First-principles data

In the lab, undoped KO3Cl (P21/m) shows a band gap of 8.0 eV (reflection and photoemission yield spectra). A neutral Cl vacancy in KO3Cl phase II [R3m] (45-atom cell) was studied in DFT-PBEsol, where its calculated largest Eg near the Fermi energy equals 2.626 eV and its calculated energy of the lowest unoccupied state relative to the highest occupied state equals 1.124 eV.

An ultrathin sheet of CuSnO2 [P4mm, tetragonal] (2 monolayers) was studied in PBE+D3(BJ) (remark: doubtful), where its cleavage energy equals 0.43 J m⁻².

Within PET-MAD-S 1.6 (machine-learned potential), the (11-20) surface of Mg2Cd2HgS5 [R3m] (8.2 Å film) is found to have an E_surf of 0.48 J m⁻².

MgZnSi2O6 [R3, rhombohedral] was studied in MACE-MPA-0 (machine-learned potential), where its Hill-averaged shear modulus GH equals 89.50 GPa, its Young's modulus E in the Hill approximation equals 230.1 GPa, its C11 equals 392.1 GPa, its C12 equals 142.0 GPa, its C13 equals 71.77 GPa and its C33 equals 287.9 GPa.

Within hybrid DFT (HSE06), a neutral C-on-Si antisite in SnSi4C5 [I-4] (30-atom cell) is found to have a calculated largest Eg near the Fermi energy of 2.443 eV and a calculated energy of the lowest unoccupied state relative to the highest occupied state of 2.443 eV.

Within DFT (r2SCAN), a neutral missing aluminum atom (VAl) (next to 9 Al and 3 Mo) in MoAl5 [P-1, triclinic] (simulation box of 36 atoms) is found to have an average outward displacement of the defect's nearest neighbors of -0.035 Å and a greatest distance moved by any host atom of 0.127 Å.

Within DFT-PBEsol, a sheet of TiSe2 is found to have an a-axis lattice constant of 3.461 Å and a z_max − z_min of the atomic positions of 3.116 Å.

In experiments on MoSe2 (P63/mmc), the formation enthalpy is -234.4 kJ/mol (298 K, fluorine combustion calorimetry). 3R-MoSe2 [R3m] was studied in PBE+D3(BJ), where its E_f equals -0.68 eV atom⁻¹.

SnGeSe3S [Pm, monoclinic] was studied in PBE+D3(BJ), where its volume per atom equals 23.0 A^3/atom.

Within PBE+D3(BJ), a sheet of Pt2S2SeTe [P3m1] (2 layers) is found to have a cleavage energy of 0.78 J m⁻².

Zinc replacing cobalt (ZnCo) in cobalt triphosphide [Im-3, cubic] (25% Zn-doped) was studied in DFT-PBEsol (remark: doubtful), where its DOS within ~0.4 eV of EF equals 0.249 states/eV per atom.

the (100) In4AlAs5 surface [I-4m2, tetragonal] (slab thickness = 8.5 Å) was studied in DFT-PBEsol, where its VBM depth below vacuum equals 4.97 eV.

AgGaSeTe [Cm, monoclinic] was studied in PET-OMAD-S (machine-learned potential), where its volume per atom equals 22.2 A^3/atom.

A neutral lithium interstitial (Li_i) in defect chalcopyrite cadmium indium telluride (35-atom host supercell, chemical potentials taken from the elemental phases) was studied in RPBE (remark: doubtful: it includes the strain energy of another functional's geometry), where its defect formation energy equals -0.41 eV.

the (110) L10 iron platinum surface (slab thickness = 5.7 Å) was studied in DFT-PBEsol, where its E_surf equals 2.55 J m⁻².

PdNi [C2/m] was studied in MACE-MPA-0 (machine-learned potential), where its lowest Γ-point phonon frequency excluding acoustic modes (imaginary reported as negative) equals 87.16 1/cm.

Within DFT-PBE, MoSiC2 [P-4m2, tetragonal] is found to have a DOS within ~0.4 eV of EF of 0.658 states/eV per atom.

Within DFT (LDA), epsilon-Ag3Sn is found to have a DOS within ~0.2 eV of EF of 0.260 states/eV per atom.

the (110) Heusler Co2MnGa surface [Fm-3m, cubic] (slab thickness = 4.0 Å) was studied in DFT-PBEsol, where its electron work function equals 4.68 eV.

Within DFT (r2SCAN), the (100) pyrite-type palladium diselenide surface (slab thickness = 15.8 Å) is found to have an E_surf of 0.28 J m⁻².

Within DFT (r2SCAN), Ti3SeS2 [P-6m2, hexagonal] is found to have a DOS within ~0.4 eV of EF of 0.296 states/eV per atom.

Within DFT-PBE, iodine replacing tellurium (ITe) (6-fold site) in a sheet of InAlSTe2 (25% I-doped) is found to have a DOS within ~0.4 eV of EF of 0.279 states/eV per atom.

Within DFT-PBE, the (010) YCoC2 surface [Amm2, orthorhombic] (slab thickness = 4.5 Å) (remark: doubtful) is found to have a DOS within ~0.2 eV of EF of 0.306 states/eV per atom.

the (100) ZrTiPt2Si2 surface [Pmn21, orthorhombic] (slab thickness = 5.8 Å) was studied in DFT-PBEsol, where its E_surf equals 2.48 J m⁻².